Calculated properties

Crystal & Space group & System & Theory & Remark & Result & lab value \\
\hline
SnPbGe3Si3 & Pm & +0.8% biaxial strain in the (001) plane & r²SCAN & - & volume 25.4 Å³/atom & - \\
LuNi4Ga intermetallic & F-43m & - & HSE12s & - & Poisson's ratio (Hill average) 0.390; longitudinal speed of sound in a polycrystal 4.453 km/s; transverse speed of sound in a polycrystal 1.891 km/s; elastic Debye temperature 269.8 K & - \\
Ge5Si2C & Cmm2 & at 12 GPa & AM05 & - & calculated band gap 0.00 eV & - \\
high-temperature hexagonal barium aluminum oxide & - & - & PBEsol+D3(BJ) & - & calculated band gap 3.95 eV & BaAl2O4 (P63): optical gap = 6.5 eV (roughly, at 10 K, by ultraviolet excitation spectroscopy, on a powder) \\
o-hafnium(IV) oxide & Pca2_1 & at 5 GPa & r²SCAN & - & volume 10.8 Å³/atom & HfO2 (P21/c) at ambient pressure: volume = 11.53 Å³/atom (diffraction) \\
Nb3VSe10 (niobium vanadium selenide) & P1 & - & HSE & - & calculated band gap 0.00 eV & - \\
Sc2SnS4 (scandium tin sulfide) & C2/m & - & SOGGA & - & formation energy -1.46 eV/atom & - \\
Cs3RbN6Br2 & P4 & - & r²SCAN+D3(BJ) & doubtful: it includes the strain energy of another functional's geometry & formation energy -0.89 eV/atom & - \\
Ba3SrTa2O9 & P-3m1 & -1.2% biaxial strain in the (10-10) plane & GGA-PBEsol & - & energy relative to the unstrained cell 2.419 meV/atom; mean in-plane stress, positive in tension -2.102 GPa & - \\
chalcopyrite magnesium silicon diphosphide & - & at 1.5 GPa & MN15 & - & calculated band gap 3.12 eV & MgSiP2 (I-42d) at ambient pressure: band gap = 2.2 eV \\
ZrTiVS6 (zirconium titanium vanadium sulfide) & P3m1 & - & rVV10 & - & density of states within about 0.2 eV of the Fermi level 0.256 states/eV per atom; spin polarisation near the Fermi level 74.10 %; largest spin moment on one atom 1.107 μB & - \\
SrSn2Te3 (strontium tin telluride) & P-3m1 & - & r²SCAN & - & volume 34.5 Å³/atom & - \\
Sc3SnO (scandium tin oxide) & Pm-3m & - & r²SCAN & - & formation energy -1.64 eV/atom & - \\
MgTiCu2Ga2 intermetallic & P-3m1 & - & GGA-PBEsol & - & phonon-limited resistivity at 300 K 13.2 μΩ cm & - \\
CuSn intermetallic & P2/m & - & rev-vdW-DF2 & - & density of states within about 0.4 eV of the Fermi level 0.402 states/eV per atom & - \\
alpha′-CoFe & - & -1.2% biaxial strain in the (110) plane & PBEsol+DMFT & - & calculated band gap 0.00 eV & unstrained CoFe (phase not stated): band gap = 0 eV (metallic, no gap) \\
HgZn4Te5 & R3m & - & LDA & - & calculated smallest direct gap 0.455 eV & - \\
ZrS2 (zirconium disulphide) & R-3m & - & rVV10 & - & volume 23.6 Å³/atom & - \\
BeInAlS4 (beryllium indium aluminum sulfide) & I-4 & - & GGA-PBEsol & - & mean electron effective mass 0.26 m_e & - \\
Cs2Rb2BeAsP & R3m & +2.25% biaxial strain in the (0001) plane & r²SCAN+D3(BJ)-ATM & - & static dielectric constant 8.6 & - \\
SrSe2 & I4/mmm & - & GGA-PBEsol & - & formation energy -1.32 eV/atom & - \\
Ca3CdO4 & Pmmm & - & vdW-DF2 & - & lowest optical phonon at the zone centre (negative if imaginary) 100.3 cm⁻¹ & - \\
Ca2Pd & I4/mcm & - & LDA & - & formation energy -0.53 eV/atom & - \\
CsCl-type MnPd & - & -1% biaxial strain in the (110) plane & r²SCAN+rVV10 & not the ground state; doubtful & mean Fermi velocity 5.621 10⁵ m/s & - \\
MgV2O6 (magnesium metavanadate) & C2/m & - & HSE & - & lowest optical phonon at the zone centre (negative if imaginary) 88.54 cm⁻¹ & - \\
beta-strontium carbodiimide & - & at 8 GPa & HSE & - & calculated band gap 4.67 eV & - \\
YBS3 & C2/m & - & r²SCAN+D3(BJ)-ATM & - & volume 18.0 Å³/atom & - \\
SnZrI6 (tin zirconium iodide) & R-3 & - & LDA & - & calculated band gap 1.04 eV & - \\
Pb4MgS5 (lead magnesium sulfide) & R-3m & - & r²SCAN & without LO-TO splitting & highest zone-center phonon frequency 285 cm-1 & - \\
C2NbMo3 & P-3m1 & - & vdW-DF-cx & - & calculated band gap 0.00 eV & - \\
calcite-type cadmium(II) carbonate & - & - & r²SCAN & - & calculated band gap 3.42 eV & - \\
CaMg2Pd3 intermetallic & P4/mmm & - & GGA-PBEsol & - & calculated band gap 0.00 eV & - \\